First-principles data

Formula	Space group	Case	experimental value	Functional	Remark	Result
TaTi4N4	I4/m, tetragonal	-	-	DFT-r2SCAN	-	magnetization M 0.00 μ_B/atom
(001)-oriented CaLi2SiO4 surface	I-42m, tetragonal	-	-	r2SCAN+rVV10	-	IP 5.08 eV
Y4CeS7	Cm, monoclinic	-	-	DFT-r2SCAN	the magnetic order is undecided	magnetization M 0.09 μ_B/atom
(111)-oriented VHfSi surface	P4/nmm, tetragonal	-	-	DFT-r2SCAN	-	γ_surf 2.41 J m-2
BiTlP2S6	P2_1, monoclinic	-	optical gap = 1.81 eV (at 298 K, by diffuse reflectance), band gap = 1.81 eV (optical)	DFT-HSE06	-	theoretical smallest valence-to-conduction band separation at the same k-point 2.50 eV; bandgap calculated with spin–orbit coupling (SOC) 1.70 eV
Ni3Fe2	C2/m, monoclinic	-	-	DFT-r2SCAN	-	shear modulus 74 GPa; modulus of elasticity 197 GPa
HgGa2O4	Fd-3m	(210) surface	-	DFT-r2SCAN	may be polar	γ_surf 1.10 J m-2
GaCo4Ge3	R3, rhombohedral	-	-	DFT-r2SCAN	-	atomic volume 12.2 A^3/atom
ordered MgTe0.75Se0.25	P-4m2, tetragonal	-	-	r2SCAN+rVV10	-	mass density 3.70 g cm⁻³; energy relative to competing phases 19 meV/atom; E_coh 3.31 eV/atom
hexagonal ZnS	-	-	ZnS (zinc blende, F-43m): formation enthalpy = -49.2 kcal/mol, or -1.07 eV/atom (298 K)	DFT-r2SCAN	-	E_form -0.98 eV/atom
Ti8C3N2	R-3m, rhombohedral	-	-	DFT-r2SCAN	-	shear modulus 110 GPa; modulus of elasticity 276 GPa
(30-31)-oriented Hg3Gd surface	P6_3/mmc, hexagonal	-	-	DFT-r2SCAN	-	E_vac − EF 3.82 eV
Gd2CoOs3Ge4	P-4m2	-	-	DFT-r2SCAN	-	bulk elastic modulus 150 GPa
Bi2InSe4I	Cmcm	-	-	r2SCAN+rVV10	-	bulk elastic modulus 29 GPa
BaIn4Te7	Pmn21	-	-	DFT-HSE06	-	theoretical energy gap 1.92 eV
LaCoSn2	Cmcm	no spin	-	DFT-r2SCAN	-	mass density 7.71 g cm⁻³; E_coh 4.29 eV/atom; total DOS at the Fermi energy 0.561 per eV per atom
Bi2GeO5	Cmc2_1, orthorhombic	-	-	r2SCAN+rVV10	-	bulk elastic modulus 80 GPa
CrVGeC	P-3m1, trigonal	-	-	DFT-r2SCAN	-	shear modulus 102 GPa; modulus of elasticity 255 GPa
GaCo3Ge2	P6/mmm, hexagonal	-	-	DFT-r2SCAN	-	atomic volume 13.7 A^3/atom
Al9Ca5	R-3m, rhombohedral	-	-	DFT-r2SCAN	-	bulk elastic modulus 53 GPa
L12 Al3Sc	-	-	bulk modulus = 99 GPa (L1_2, 298 K)	DFT-r2SCAN	-	bulk elastic modulus 94 GPa
RbLiS	P4/nmm	-	volume = 23.67 Å³/atom (diffraction)	DFT-r2SCAN	-	atomic volume 23.6 A^3/atom
Pd2SeI2	I4_1/amd, tetragonal	-	-	optB86b-vdW	the crystal is unstable	reaction energy for release of solid iodine -1.439 eV per I atom
Ba2Se3	C2/m	-	-	r2SCAN+rVV10	-	atomic volume 33.6 A^3/atom
Nb2ZrC2	R-3m, rhombohedral	double counting: fixed, bands: pbesol, kelvin: 600	-	PBEsol+DMFT at 600 K with a fixed double counting, paramagnetic	-	DMFT gap in the paramagnetic phase 0.0 eV; DMFT quasiparticle mass enhancement m*/mb 1.06; Sommerfeld constant per formula unit calculated within DMFT 3.5 mJ/(mol K²); DMFT persistent local moment 0.00 μB; instantaneous local moment from dynamical mean-field theory 1.667 μB
SrO3	Aea2	-	-	DFT-HSE06	-	theoretical smallest valence-to-conduction band separation at the same k-point 4.48 eV
Ti3Sc5N8	R-3m, rhombohedral	-	-	DFT-r2SCAN	-	atomic volume 10.5 A^3/atom
CaMn2As2	P-3m1	-	-	DFT-r2SCAN	-	shear modulus 40 GPa; modulus of elasticity 97 GPa
layered perovskite VSr2O4	-	-	-	r2SCAN+U	-	mass density 5.16 g cm⁻³; energy relative to competing phases -10 meV/atom
SbSe	P-3m1	-	-	optB86b-vdW	-	atomic volume 27.8 A^3/atom
Sr3LaC2N4F5	Cm, monoclinic	-	-	DFT-HSE06	-	magnetization M 0.00 μ_B/atom
brownmillerite-type In2Sr2O5	-	-	volume = 15.46 Å³/atom (diffraction)	DFT-r2SCAN	-	atomic volume 15.6 A^3/atom